DFT results

Er2BiThO4 (P4/mmm) by r2SCAN, from the optical spectrum => plasma frequency of the conduction electrons 4.02 eV
CoCu2Al7 (I4/mmm) by DFT (r2SCAN) => E_f -0.2 eV per atom
RbCuZnSe2 (I-4m2), temperature: 300 by Boltzmann equation in PET-MAD, on a structure that the potential relaxed and DFT didn't => average phonon linewidth-to-frequency ratio at room temperature from the Boltzmann transport equation with a machine-learned interatomic potential 14.90 %
MgTi(PO4)2(112) slab (C2/m) by DFT (r2SCAN) => surface energy per unit area 0.7 J m⁻²
GaSO3Cl2F (P-1) by hybrid DFT (HSE06) => calculated electronic band gap 6.0 eV
LaPr(BO3)2 (P21/m) by hybrid DFT (HSE06) (remark: 4f levels left out) => calculated electronic band gap 6.1 eV
HfTi2Nb4Mo (R3m) by DFT (r2SCAN) => average volume per atom 18 A^3/atom
BiO2 (P63/mmc), pH: 7 by a Pourbaix diagram (r2SCAN, with tabulated energies of ions and oxides) => thermodynamic driving force for aqueous decomposition at pH 7 and a potential of 1.23 V 0.38 eV per atom, fraction of non-O, non-H atoms dissolved or released as gas at pH 7 and 1.23 V 0.00 %, volume ratio of oxygen-containing solid products to the parent phase at pH 7 and 1.23 V 0.4
In(SeO3)Cl (Pnma) by r2SCAN+rVV10 => mean refractive index change per unit pressure 22.28 10⁻³ per GPa, maximum stress-optic constant C 16.67 per TPa, highest AO figure of merit for longitudinal acoustic waves 26.47 10⁻¹⁵ s³/kg, largest Brillouin scattering figure of merit n⁷p²/ρv 399 10⁻⁹ m² s/kg
Fe3GaSn2 (P6/mmm) by DFT (r2SCAN) => E_f 0.0 eV per atom
Mg2SnS4 (Cmmm), temperature: 300 by r2SCAN+rVV10 => lattice thermal conductivity κ_L in the c direction at room temperature from the phonon BTE with the r2SCAN functional 7.93 W/(m·K)
ZnGaAlGeAs4 (I-4) by DFT (r2SCAN) => mass per unit volume 4.89 g/cm³, signed distance to the hull of all other phases (positive above) 13 meV atom⁻¹, cohesive energy E_c 3.28 eV per atom